Calculated properties

formula & space group & system & measured & method & remark & result \\
\hline
SnGe$_2$Si$_3$N$_8$ & Pm & - & - & DFT (PBEsol) & - & lowest ω$_{opt}$(Γ) (< 0 if imaginary) 83.76 cm⁻¹; average high-frequency dielectric constant 4.986; n$_{avg}$ (long-wavelength limit, mean over directions) 2.233 \\
Hf$_3$TiNb$_2$N$_6$ & P$\bar{3}$m1 & biaxial ε$_∥$ = +1.5%, (0001) plane & - & DFT (PBEsol) & - & volume per atom 10.9 Å³ per atom \\
CuAlO$_2$ & I$\bar{4}$2d & biaxial ε$_∥$ = +0.8%, (001) plane & - & DFT (PBEsol) & - & E$_{strain}$ 0.546 meV atom⁻¹; mean biaxial stress (tension positive) 1.135 GPa \\
Ti3Ta3C4Si2 & P3m1 & +1.6% biaxial strain in the (0001) plane & - & DFT (PBE) & - & perpendicular strain ε$_⊥$ along the (0001) normal -1.364 % \\
Al3PAs2 & P3m1 & - & - & revPBE+D3(BJ) & - & formation energy per atom -0.43 eV per atom \\
Al3GaP4 & P-43m & +1.5% uniaxial strain along [001] & - & DFT (PBEsol) & - & lowest ω$_{opt}$(Γ) (< 0 if imaginary) 113.3 cm⁻¹; average high-frequency dielectric constant 8.911; n$_{avg}$ (long-wavelength limit, mean over directions) 2.985 \\
BaSrF4 & R-3m & - & - & optB88-vdW & without LO-TO splitting & highest optical phonon frequency at Γ 313 cm⁻¹ \\
tetragonal GeO$_2$ & - & - & formation enthalpy -580.1 kJ/mol (298.15 K) & DFT (PBEsol) & doubtful & formation energy per atom -1.79 eV per atom \\
defect chalcopyrite HgIn$_2$Se$_4$ & - & - & band gap 1.58 eV (experimental column of Table 2) & PBE0@PBE & - & calculated energy gap 1.94 eV \\
Lu$_4$CoSn$_8$ & Pmm2 & biaxial ε$_∥$ = -0.5%, (001) plane & - & DFT (PBEsol) & - & volume per atom 23.0 Å³ per atom \\
ScSbSe$_3$ & Immm & - & - & MACE-MPA-0 (machine-learned potential) & doubtful: it relaxed to a cell whose proportions differ from the given one's by over 8%; without LO-TO splitting & highest optical phonon frequency at Γ 206 cm⁻¹ \\
In$_3$PAs$_2$ & P3m1 & - & - & DFT (PBE) & - & formation energy per atom -0.23 eV per atom \\
LiInS2 & P3m1 & - & - & MACE-MPA-0 (machine-learned potential) & - & bulk modulus K 34 GPa \\
Sn$_7$S$_2$Se$_5$ & R$\bar{3}$m & - & - & MACE-MPA-0 (machine-learned potential) & - & formation energy per atom -0.42 eV per atom \\
bct C & I4/mmm & - & C (diamond, Fd-3m): shear modulus 535.7 GPa (isotropic polycrystal average), Young's modulus 1000 GPa (298 K) & r2SCAN meta-GGA & - & G$_H$ 444.9 GPa; Young's modulus E in the Hill approximation 986.7 GPa; single-crystal elastic constant C11 977.1 GPa; single-crystal elastic constant C12 179.3 GPa; single-crystal elastic constant C13 55.33 GPa \\
In$_4$NAs$_3$ & Pmm2 & biaxial ε$_∥$ = -1%, (010) plane & - & DFT (PBE) & - & calculated energy gap 0.00 eV \\